## orthorhombic LuAlTa₂O₈ in Cmmm
PBEsol results
calculated minimum direct band gap: 2.385 eV

## Sr5Ca3N4Se in Cm
WC results
remark: doubtful: it includes the strain energy of another functional's geometry
ΔH_f: -1.10 eV atom⁻¹

## InSiTe3 in R-3
HSE06+D3(BJ) results
VRH shear modulus G: 20.31 GPa
aggregate Young's modulus Y (VRH): 50.97 GPa
elastic constant C11: 89.36 GPa
elastic constant C12: 27.88 GPa
elastic constant C13: 14.47 GPa
elastic constant C33: 43.22 GPa

## monoclinic I₂BrF in C2/m
LDA results
remark: doubtful: it includes the strain energy of another functional's geometry
IBr–IF mixing energy (Cmcm endmembers as reference): -12.15 meV per atom

## VMoPtNi in Pmmm
r2SCAN results
cell volume per atom: 13.4 Å³/atom

## orthorhombic TiMo₃CN in Imm2
PBEsol results
ΔH_f: -0.52 eV atom⁻¹

## La6IrO12 in R-3, +0.8% uniaxial strain along [0001]
AM05 results
total magnetic moment per atom: 0.16 μ_B/atom

## monoclinic Ga₂Al₄PNAs₄ in Cm, applied [001]–[010] shear of +3%
HSE06 results
lowest Γ-point phonon frequency excluding acoustic modes (imaginary reported as negative): 81.60 cm-1

## Mg3SiO in Pm-3m
WC results
calculated band gap: 0.00 eV

## trigonal MgCdHg₂S₄ in P3m1
r2SCAN results
lowest Γ-point phonon frequency excluding acoustic modes (imaginary reported as negative): 21.03 cm-1
lattice thermal conductivity at room temperature, averaged over x, y and z: 2.161 W/m·K
lattice thermal conductivity κ_⊥ (normal to c) at room temperature: 2.844 W/m·K
κ_ph ∥ c at room temperature: 0.795 W/m·K
average lattice thermal conductivity of the isotopically pure crystal at room temperature: 2.204 W/m·K

## tetragonal CdMgZn₂Te₄ in I4̄
HSE06 results
calculated minimum direct band gap: 2.252 eV
hole effective mass m_h* harmonically averaged over directions: 0.277 m₀

## K2AgSb in Cmcm
GAM results
ΔH_f: -0.27 eV atom⁻¹

## orthorhombic InAl₃P₃As in Pmm2, (001)-plane biaxial strain: +0.75%
HSE06 results
calculated band gap: 2.15 eV

## tetragonal CuGaAl in P4/nmm
PET-MAD-S 1.6 (machine-learned potential) results
ΔH_f: -0.15 eV atom⁻¹

## orthorhombic BaGa₂S₂Se₂ in Cccm, using the BaAl₂S₂Se₂ cell parameters
PBEsol0 results
calculated band gap: 3.90 eV

## Rb2SnCl6 in P-3m1
r2SCAN results
cell volume per atom: 29.3 Å³/atom
expt.: Rb2SnCl6 (Fm-3m): volume 28.94 Å³/atom (diffraction)

## cubic MgO in Fm3̄m
AFQMC results
bulk elastic modulus: 156 GPa
expt.: bulk modulus 160 GPa (periclase, single crystal, 298 K, adiabatic)

## trigonal AlGeO₃ in P3̄1m, pressurized to 5 GPa
PBEsol results
lowest Γ-point phonon frequency excluding acoustic modes (imaginary reported as negative): 191.2 cm-1
lattice thermal conductivity at room temperature, averaged over x, y and z: 46.17 W/m·K
lattice thermal conductivity κ_⊥ (normal to c) at room temperature: 52.84 W/m·K
κ_ph ∥ c at room temperature: 32.84 W/m·K
average lattice thermal conductivity of the isotopically pure crystal at room temperature: 47.86 W/m·K

## rhombohedral InGa₂AlSb₄ in R3m
SevenNet-0 (machine-learned potential) results
bulk elastic modulus: 41 GPa

## trigonal Ta₂WSiC₄ in P3m1, +1.6% biaxial strain parallel to (0001), zero out-of-plane strain
r2SCAN results
remark: without LO-TO splitting
highest phonon wavenumber at q = 0 (without LO–TO splitting): 696 cm-1

## rhombohedral Be₂CdZn₂S₅ in R3m, pressurized to 8 GPa
PET-OMAD-S (machine-learned potential) results
cell volume per atom: 16.6 Å³/atom

## tetragonal AlB₂N₂P in I4̄m2, -1.5% uniaxial deformation along [110]
r2SCAN results
E_strain: 2.191 meV per atom
axial stress under uniaxial loading (tensile positive): -4.770 GPa

## hexagonal CaInAsO in P6₃mc
PBEsol results
remark: doubtful
static k value: 16.7

## tetragonal LaYAgZn in P4mm
TPSS results
average DOS within approximately ±0.2 eV of the Fermi level: 1.021 states/eV per atom
Fermi velocity averaged over the Fermi surface: 2.591 10⁵ m/s